With HSE12, we obtain for the Pt-Sn-Pb compound Pt3Sn2Pb [R32] a volume of 20.7 Å³/atom. With PBEsol, we obtain for the Au-Sn compound Au5Sn [C2] a phonon-limited resistivity at 300 K of 13.2 μΩ cm. Calculations on dilithium oxide (Li2O) [P42/mnm] ((001) plane strained biaxially by +1%) with PBEsol yield a strain normal to the (001) plane of -0.395 %. Calculations on LuNbSi (lutetium niobium silicide) [P4/nmm] with PBEsol (remark: without LO-TO splitting) yield a top optical phonon of 325 cm-1. With PBEsol, we obtain for Cs2SnHgBr6 (cesium tin mercury bromide) [R-3] ((0001) plane strained biaxially by +2.4%) a volume of 36.3 Å³/atom. With HSE06, we obtain for ordered Cd0.4Zn0.6S0.4Se0.6 [Imm2] ((001) plane strained biaxially by +0.5%) a theoretical smallest direct gap of 2.027 eV. Calculations on orthorhombic copper germanium selenide ((001) plane strained biaxially by +0.5%) with PET-MAD-S 1.6 (machine-learned potential) yield a volume of 21.7 Å³/atom. Experiment gives unstrained Cu2GeSe3 (Cc) a volume of 21.48 Å³/atom (293 K, diffraction). Calculations on rock-salt InP [Fm-3m] (+0.5% biaxial strain in the (110) plane) with HSE06 yield a volume of 20.7 Å³/atom. When unstrained InP (F-43m) is measured, the volume is 25.27 Å³/atom (diffraction). Calculations on In3Al2PSb4 [R3m] (+2% biaxial strain in the (0001) plane) with r2SCAN yield a strain normal to the (0001) plane of -1.054 %. With HSE06, we obtain for magnesium monosulfide (MgS) [Pmmn] a theoretical smallest direct gap of 4.486 eV. With LDA, we obtain for rhombohedral KNbO3 [R3m] an energy of formation of -2.91 eV/atom. Measurements on KNbO3 (orthorhombic perovskite, Amm2) find a formation enthalpy of -1336 kJ/mol (powder, 298 K, oxide melt solution calorimetry with thermochemical cycle). Calculations on cubic gallium mononitride (P = 3 GPa) with PBEsol yield a theoretical band gap of 1.83 eV. Experiment gives GaN (zincblende, F-43m) at ambient pressure a band gap of 3.3 eV (0 K, direct). With LDA, we obtain for AgHRb2Te [P4/mmm] a density of states within about 0.4 eV of the Fermi level of 0.183 states/eV per atom. Calculations on Ba3FeBi2O9 (barium iron bismuth oxide) [P-3m1] (P = 6 GPa) with PET-OMat-S (machine-learned potential) (remark: without LO-TO splitting) yield a top optical phonon of 651 cm-1. With vdW-DF-cx, we obtain for CuScCl4 (copper scandium chloride) [I-4] (remark: doubtful) a hole mass (harmonic mean over directions) of 5.210 m_e. Calculations on LiH [R3m] (-4.5% biaxial strain in the (0001) plane) with r2SCAN (remark: without LO-TO splitting) yield a top optical phonon of 1233 cm-1. When unstrained LiH (Fm-3m) is measured, the highest zone-centre phonon is 592 cm⁻¹ (zone-centre TO phonon).